Compound	Symmetry	observed	Method	Remark	Theoretical energy band gap [eV]
PbIF (lead fluoroiodide)	P4/nmm	-	G0W0 with spin-orbit coupling	-	3.0
ZnSb₂O₆ (zinc antimonate)	P3̄1m	ZnSb2O6 (P42/mnm): band gap 3.35 eV (powder, UV-vis diffuse reflectance)	HSE06	-	3.6
YLiH₂O	P4/mbm	-	HSE06	-	2.1
Be₂LiNa₂F₇	P4̄2₁m	-	DD-RSH-CAM	-	14.7
defect chalcopyrite cadmium indium selenide	I4̄	band gap 1.3 eV (β, indirect, absorption edge)	HSE06	-	1.9
Ti₄Nd₄O₉Se₅	P4/mmm	-	r²SCAN	4f levels left out	0.5
BiAgGe₃Te₅	R3m	-	HSE06	-	0.7
anti-Ruddlesden-Popper Sr4P2O	I4/mmm	-	HSE06	-	1.9